Computed values

| crystal | space group | functional | volume per atom [Å^3/atom] | experiment |
|---|---|---|---|---|
| silver(I) dicyanamide | Cmcm | optB86b-vdW | 14.1 | AgC2N3 (Pnma): volume = 14.53 Å³/atom (diffraction) |
| Th2BeAl2Si (thorium beryllium aluminum silicide) | Imm2 | r2SCAN | 21.2 | - |
| ScSeBr | Pmmn | r2SCAN+rVV10 | 26.7 | - |
| La2CuTe4 (lanthanum copper telluride) | P21/m | r2SCAN+rVV10 | 30.5 | - |
| lithium aluminum tetrabromide | Cmcm | LDA | 25.4 | - |
| BeGeN2 | I-42d | r2SCAN | 9.2 | - |
| BaPd2In2 intermetallic | P4/nmm | PBEsol | 24.0 | - |
| Ba4N2Te | P2/m | r2SCAN+rVV10 | 33.2 | - |
| Zr2N2ICl | R3m | r2SCAN+rVV10 | 19.2 | - |
| RaHBr | P4/nmm | r2SCAN | 27.9 | - |
| GaCsTeSe | C2/m | r2SCAN+rVV10 | 37.0 | - |
| TaSb (tantalum antimonide) | P-6m2 | r2SCAN | 21.0 | - |
| LaAuOF2 | Pnma | r2SCAN | 19.7 | - |
| ordered K0.5Na0.5 | P63/mmc | r2SCAN | 55.9 | - |
| GeIBr | Pmmn | rev-vdW-DF2 | 32.9 | - |
| LiWO3(OH)·H2O | P21 | r2SCAN+rVV10 | 9.2 | - |